{"compound": "BeZn₃S₄", "space_group": "R3m, #160", "system": "+2.4% uniaxial strain along [1-100]", "method": "r²SCAN", "average strain perpendicular to the loading direction [%]": -0.649}
{"compound": "CoCu₈", "space_group": "I4/mmm, #139", "system": "on the lattice of CoNi8", "method": "r²SCAN", "frequency of the lowest Γ-point optical mode (negative values denote imaginary frequencies) [cm-1]": 167.8}
{"compound": "GeSiC₂", "space_group": "P-6m2, #187", "system": "+1.5% uniaxial strain along [1-100]", "method": "r2SCAN+D3(BJ)", "remark": "without LO-TO splitting", "highest optical phonon frequency at Γ [cm-1]": 922}
{"compound": "ScNbO₄", "space_group": "F-43m, #216", "system": "on the lattice of AlNbO4", "method": "r2SCAN+D3(BJ)-ATM", "frequency of the lowest Γ-point optical mode (negative values denote imaginary frequencies) [cm-1]": -268.1, "average ε∞": 2.464, "n_avg (long-wavelength limit, mean over directions)": 1.570, "refractive index difference ne − no": 0.000}
{"compound": "TaRh", "space_group": "P2₁/m, #11", "method": "PBEsol", "V/N [Å3/atom]": 15.5}
{"compound": "Ta₃TeS", "space_group": "Cmcm, #63", "method": "HSE06+D3(BJ)", "calculated Eg [eV]": 0.00}
{"compound": "SrP₂O₆", "space_group": "C2/m, #12", "method": "r2SCAN+D3(BJ)-ATM", "mh* (harmonic average over directions) [m_0]": 2.534}
{"compound": "CaNiSi2", "space_group": "R-3m", "method": "HSE06", "ΘD (elastic) [K]": 478.4}
{"compound": "MgCdPd₃Si", "space_group": "R3m, #160", "method": "HSE06", "calculated Eg [eV]": 0.00}
{"compound": "YLu₃O₈", "space_group": "Cm, #8", "method": "HSE06", "calculated Eg [eV]": 5.83}
{"compound": "CsRb₃Na₂P₂", "space_group": "P3m1, #156", "method": "PBEsol", "formation energy [eV per atom]": -0.24}
{"compound": "Ru₂ZrN", "space_group": "Cmmm, #65", "method": "r²SCAN", "formation energy [eV per atom]": -0.27}
{"compound": "MgCd₃SSe₃", "space_group": "R3m, #160", "method": "PET-OMat-S (machine-learned potential)", "single-crystal elastic constant C44 [GPa]": 13.65, "Poisson's ratio (Voigt–Reuss–Hill average)": 0.348, "aggregate compressional wave velocity VP [km/s]": 3.811, "polycrystalline transverse sound velocity [km/s]": 1.841, "ΘD (elastic) [K]": 202.4}
{"compound": "BaSiTeO₆", "space_group": "P-6c2, #188", "method": "mBEEF", "calculated Eg [eV]": 4.02}
{"compound": "MnFeB₂", "space_group": "Amm2, #38", "system": "+3% biaxial strain in the (001) plane", "method": "PBEsol", "electronic density of states near the Fermi level (within about 0.2 eV) [states/eV per atom]": 0.536, "average Fermi velocity [10⁵ m/s]": 2.906, "spin polarization ratio near the Fermi energy [%]": -41.74, "highest spin moment of any atom [Bohr magnetons]": 1.657, "energy difference ΔE with respect to the unstrained lattice [meV per atom]": 23.45, "average in-plane normal stress (+ tensile, − compressive) [GPa]": 15.35}
{"compound": "Al₂CO", "space_group": "P-4m2, #115", "method": "PBEsol", "ΘD (elastic) [K]": 813.1}
{"compound": "RbK₂P", "space_group": "Fm-3m, #225", "method": "PET-MAD-S 1.6 (machine-learned potential)", "bulk modulus [GPa]": 18}
{"compound": "Te₂Se", "space_group": "P6₃mc, #186", "system": "+2% uniaxial strain along [1-100]", "method": "evGW0@PBEsol", "calculated minimum direct band gap [eV]": 0.737}
{"compound": "AgLaY", "space_group": "Cmcm", "method": "PET-MAD-S 1.6 (machine-learned potential)", "formation energy [eV per atom]": -0.18}
{"compound": "Ag3Pd", "space_group": "Pm-3m", "method": "r²SCAN", "V/N [Å3/atom]": 16.6}
{"compound": "GaVO4", "space_group": "Cmcm", "method": "PBEsol", "polycrystalline transverse sound velocity [km/s]": 3.634, "ΘD (elastic) [K]": 532.9}
{"compound": "NaO₄Cl", "space_group": "I-42m, #121", "method": "LDA", "formation energy [eV per atom]": -0.92, "lab value": "NaO4Cl (Cmcm): formation enthalpy -386 kJ/mol (298 K)"}
{"compound": "WVCSi", "space_group": "Pmm2, #25", "method": "MS0", "formation energy [eV per atom]": 0.07}
{"compound": "LaNiAl", "space_group": "C2/m, #12", "method": "PBEsol", "bulk modulus [GPa]": 73}
{"compound": "Ba₃Lu₄O₉", "space_group": "R3, #146", "system": "-2.4% biaxial strain in the (10-10) plane", "method": "MACE-MPA-0 (machine-learned potential)", "V/N [Å3/atom]": 15.9, "lab value": "unstrained Ba3Lu4O9 (R3): volume 16.24 Å³/atom (diffraction)"}
{"compound": "Au₂Al₂Se₃S", "space_group": "P1, #1", "method": "SevenNet-0 (machine-learned potential)", "bulk modulus [GPa]": 53}
{"compound": "KClF", "space_group": "I4/mmm, #139", "method": "PET-MAD-S 1.6 (machine-learned potential)", "V/N [Å3/atom]": 21.9}
{"compound": "Sc₃C₂", "space_group": "P-3m1, #164", "method": "r2SCAN+SOC", "formation energy [eV per atom]": -0.66}
{"compound": "Ti₃Si₄C₇", "space_group": "R3m, #160", "system": "+1% biaxial strain in the (10-10) plane", "method": "PBEsol", "remark": "doubtful", "static k value": 19.4}
{"compound": "Hf₂V₃NbN₆", "space_group": "P-6m2, #187", "system": "on the lattice of Hf2Ta3NbN6", "method": "PBEsol", "ab-plane electron-phonon resistivity at 300 K [μΩ-cm]": 39.42, "phonon-limited resistivity along the c axis at 300 K [μΩ-cm]": 170.3, "λe-ph": 0.315, "mean free path le of conduction electrons at 300 K [nm]": 4.217}
{"compound": "SrPdRuGe₂", "space_group": "I-4m2, #119", "method": "MACE-MPA-0 (machine-learned potential)", "Voigt–Reuss–Hill shear modulus [GPa]": 37.81, "Hill-averaged Young's modulus [GPa]": 96.66, "single-crystal elastic constant C11 [GPa]": 130.6, "single-crystal elastic constant C12 [GPa]": 45.18, "single-crystal elastic constant C13 [GPa]": 55.08, "single-crystal elastic constant C33 [GPa]": 89.55}
{"compound": "InAl3BP5", "space_group": "R3m", "method": "GFN1-xTB (tight binding)", "V/N [Å3/atom]": 20.5}